Simulation summary

When NdCo12B6 (space group R-3m) is calculated with DFT (r2SCAN), the bulk modulus B is 214 GPa.
We ran DFT (r2SCAN) on TaMoN (space group P4/nmm) and found that its bulk modulus B is 323 GPa.
When Th4P3S (space group R-3m) is calculated with DFT (r2SCAN), the bulk modulus B is 117 GPa.
We ran DFT (r2SCAN) on SmCr4Al8 (space group I4/mmm) and found that its bulk modulus B is 97 GPa.
When CaF2 (Fm-3m) is measured, the bulk modulus is 82 GPa (fluorite, Brillouin scattering). We ran DFT (r2SCAN) on CaF2 (space group Fm-3m) and found that its bulk modulus B is 90 GPa.
When K6MnTe4 (space group P6_3mc) is calculated with DFT (r2SCAN), the bulk modulus B is 17 GPa.
When Mn4O(PO4)2 (space group P21/c) is calculated with r2SCAN+U, the bulk modulus B is 105 GPa.
When Mn2Be3B2 (space group Cmmm) is calculated with DFT (r2SCAN), the bulk modulus B is 144 GPa.
When Rb2Se2 (space group P-62m) is calculated with DFT (r2SCAN), the bulk modulus B is 15 GPa.
We ran DFT (r2SCAN) on MgSc2S4 (space group Fd-3m) and found that its bulk modulus B is 76 GPa.
When Ti4NbIn3 (space group I4/mmm) is calculated with DFT (r2SCAN), the bulk modulus B is 117 GPa.
We ran DFT (r2SCAN) on kotoite-type Cd3(BO3)2 and found that its bulk modulus B is 128 GPa.